First-principles data

According to SevenNet-l3i5+D3(BJ) (machine-learned potential), Al3NP2 (space group No. 156) (biaxial ε_∥ = +3%, (0001) plane) (remark: without LO-TO splitting) has an ω_max(Γ) of 634 cm^-1. At the PET-OMat-S (machine-learned potential) level, cadmium mercury zinc telluride (CdHgZn2Te4) (space group No. 82) (uniaxially strained by +1.5% along [110]) shows a strain energy of 1.143 meV/atom and an applied uniaxial stress (σ > 0 for tension) of 0.731 GPa. According to PBEsol, AgLiCl2 (space group R-3m) has a formation energy of -1.1 eV per atom. At the PBE+D3(BJ) level, NaBBr4 (space group No. 63) shows a cell length a of 9.363 angstrom, a lattice parameter b of 7.571 angstrom, a unit cell dimension c of 9.592 angstrom, a density ρ of 3.452 g/cm³ and an average nearest-neighbor distance of 2.194 angstrom. According to PBE, indium sodium oxide (InNa3O2) (space group No. 47) has an electronic DOS in a window of about ±0.4 eV centered on the Fermi energy of 0.233 states/eV per atom and a frequency of the highest optical mode at Γ in the computed cell of 407.0 cm^-1. According to PBEsol, lanthanum aluminum germanide (LaAl2Ge2) (space group No. 164) (biaxial ε_∥ = +1.5%, (0001) plane) has a cell length a of 4.338 angstrom, a unit cell dimension c of 6.858 angstrom, a density ρ of 5.024 g/cm³, an average nearest-neighbor distance of 2.669 angstrom, a distance from aluminum to the closest atom in its first coordination shell of 2.559 angstrom and a maximum first-shell bond length around aluminum of 2.580 angstrom. Measurements on unstrained LaAl2Ge2 (P-3m1) find a = 4.297, c = 7.013 Å (powder, X-ray diffraction). According to PBEsol, ZrN (zirconium nitride) (space group No. 194) (+3% biaxial strain parallel to (0001), zero out-of-plane strain) (remark: without LO-TO splitting) has an ω_max(Γ) of 609 cm^-1. At the PBE level, iridium platinum nickel silicide (IrPt2NiSi4) (space group No. 6) (biaxial ε_∥ = -1.5%, (001) plane) shows a theoretical bandgap of 0.0 eV. According to PBE+D3(BJ), tantalum vanadium oxide (TaVO5) (space group No. 11) (shear strain of +3.6% between the [100] and [010] directions) (remark: doubtful: the cells may differ in a second way, such as a distortion that only some of them made, so their differences needn't come from the stated change) has a m_h* (harmonic average over directions) of 2.521 m0, a strain energy of 2.853 meV/atom and a shear stress of 2.231 GPa. According to PBE, Cu3Au-type InLa3 (remark: without LO-TO splitting) has an ω_max(Γ) of 101 cm^-1. According to PBE+D4, Ga4NPAs2 (space group No. 82) has a formation energy of -0.3 eV per atom. At the PBEsol level, CuBiTe2 (space group R3m) shows a formation energy of 0.1 eV per atom. Experiment gives CuBiTe2 (phase not stated) a formation enthalpy of -0.159 eV/atom (298 K, EMF).